DFT results

Li$_2$SbTl (Fm$\bar{3}$m) / DFT (r2SCAN) / electron density of states mass 0.80 m_e / effective density of conduction states at 300 K 1.8e+19 per cm³ / distance to the next conduction band 0.06 eV / hole mass 0.090 m_e / hole density of states mass 0.24 m_e / effective density of valence states at 300 K 2.9e+18 per cm³
Ba$_2$Bi$_4$Sb (I4/mmm) / r2SCAN+rVV10 / plasma frequency 5.13 eV / rms Fermi velocity 7.91 ×10⁵ m/s / resistivity times mean free path 15.9 ×10⁻¹⁶ Ω m² / lowest plasma frequency 4.18 eV / highest plasma frequency 5.54 eV / resistivity times mean free path along best axis 13.7 ×10⁻¹⁶ Ω m²
V3B3C (Cmcm) / DFT (r2SCAN) / interband ε2 (3 eV) 14 / interband ε2 (5 eV) 11
AuBr$_4$Cs$_5$ (I4/mmm) / r2SCAN+rVV10 shifted to the HSE06 gap / onset of direct absorption at 1 per μm 3.23 eV / computed onset above band gap 0.00 eV / onset of direct absorption at 10 per μm 4.21 eV / direct absorption at 589 nm 0.00 per μm / efficiency of an ideal solar cell 0.5 μm thick by direct absorption 2.6 %
F$_5$O$_2$Sb$_3$ (P2/c) / r2SCAN+rVV10 / electrons per atom (filled shells, Sb 5s) 1.6 / band centre from the valence band top (filled shells, Sb 5s) -5.42 eV / electrons per atom (filled shells, Sb 5p) 1.3 / band centre from the valence band top (filled shells, Sb 5p) -3.51 eV / electrons per atom (filled shells, O 2p) 5.0 / band centre from the valence band top (filled shells, O 2p) -3.03 eV
CaGa$_4$S$_7$ (Pmn2$_1$) / r2SCAN shifted to the HSE06 gap / refractive index at long wavelengths 2.23 / electronic permittivity 4.97 / refractive index at 589 nm 2.32 / birefringence at long wavelengths 0.059 / birefringence at 589 nm 0.068 / Abbe number 18
antifluorite Na$_2$Se (Fm$\bar{3}$m) / r2SCAN+rVV10 / electron density of states mass 0.26 m_e / effective density of conduction states at 300 K 3.3e+18 per cm³ / distance to the next conduction band 4.97 eV / hole mass 2.3 m_e / hole density of states mass 9.1 m_e / effective density of valence states at 300 K 6.9e+20 per cm³
NaErS2 (R-3m) / DFT (r2SCAN) / volume 22 Å³/atom; vs experiment: volume 22.11 Å³/atom (293 K, diffraction)
Ba4SrLa3Te8 (R-3m) / r2SCAN+rVV10 / interband ε2 (3 eV) 2.8 / interband ε2 (5 eV) 7.1
Ga$_2$LaMg$_3$ (Immm) / DFT (r2SCAN) / interband ε2 (3 eV) 13 / interband ε2 (5 eV) 4.9
Cl$_4$CsHTl$_2$ (Fmm2) / r2SCAN+SOC / valence spin splitting 0.00 meV / valence spin splitting coefficient α 0.06 eV Å / conduction spin splitting 120 meV / conduction spin splitting coefficient α 0.57 eV Å
OSb$_2$Sr$_4$ (P2$_1$/m) / r2SCAN+rVV10 / bulk over shear modulus 1.60 / longitudinal sound speed 3.51 km/s / transverse sound speed 2.05 km/s / mean sound speed 2.27 km/s / Debye temperature 212 K / minimum lattice thermal conductivity 0.41 W/(m K)